Calculated properties

According to r2SCAN, the indium gold phosphide In2Au3P5 in R3m has an atomic volume of 23 Å³ per atom.
According to N12, ordered CdSe0.25Te0.75 in Pmm2 has an atomic volume of 33 Å³ per atom.
According to PBEsol, Nb2VAlN2 in Imm2 has an atomic volume of 12 Å³ per atom.
At the r2SCAN level, CsKRbIrH6 in F-43m shows an average ε∞ of 3.275, a mean long-wavelength refractive index of 1.810 and a birefringence n∥ − n⊥ relative to the optic axis of 0.000.
According to r²SCAN+D3(BJ), Ga3Al3Te2SeS3 in P31m has an atomic volume of 25 Å³ per atom.
According to LDA, SrCu2SiS3Se in P1 (-0.8% biaxial strain in the (001) plane) has a calculated min. direct gap of 1.436 eV.
At the PET-OMAD-S (machine-learned potential) level, the tungsten zirconium germanide WZrGe2 in P-6m2 (remark: doubtful: it relaxed to a cell whose proportions differ from the given one's by over 8%) shows an atomic volume of 17 Å³ per atom.
At the PBEsol level, BaZrSb2O8 in P-3m1 shows an elastic constant C33 of 87.50 GPa, an elastic constant C44 of 18.14 GPa, a Poisson's ratio (Voigt–Reuss–Hill average) of 0.331, a longitudinal sound velocity vl (polycrystalline) of 4.384 km s⁻¹, a S-wave velocity of the polycrystalline material of 2.204 km s⁻¹ and a Debye temperature ΘD from the average sound velocity of 281.8 K.
According to PET-OMat-S (machine-learned potential), ordered Sn0.25Ge0.625Si0.125 in P3m1 (+3% uniaxial strain along [0001], other dimensions held) (remark: without LO-TO splitting) has a highest optical phonon frequency at Γ of 337 cm⁻¹.
At the PBEsol level, In3BN3P in P3m1 shows a ΔHf of -0.1 eV per atom.
As measured, Fe3Ge (P63/mmc) has a volume of 12.21 Å³/atom (diffraction). According to N12, Fe3Ge in Fm-3m has an atomic volume of 11 Å³ per atom.
According to LDA, ordered Sn0.625Si0.375 in Amm2 has an atomic volume of 27 Å³ per atom.